Simulation summary

formula  symmetry  case  observed  theory  result
WC-type HfN  -  -  HfN (Fm-3m): volume = 11.53 Å³/atom (diffraction)  PBE  V/N 12.0 Å3/atom
Fe1 Ni1  Cm, #8  (001) in-plane biaxial strain of +2%, no out-of-plane cell relaxation  unstrained Fe0.5Ni0.5 (alloy, Fm-3m): saturation moment per atom = 1.65 μB (magnetisation)  PBE  net magnetic moment μ 1.66 Bohr magnetons per atom
Ba2 O6 Ru1 Sn1  Fm-3m, #225  -  -  SevenNet-0 (machine-learned potential)  E_form -1.96 eV atom⁻¹
zinc-blende AgI  -  (001) in-plane biaxial strain of +3%, no out-of-plane cell relaxation  unstrained AgI (sphalerite, F-43m): static permittivity = 10  PBE  total (electronic + ionic) dielectric constant 8.5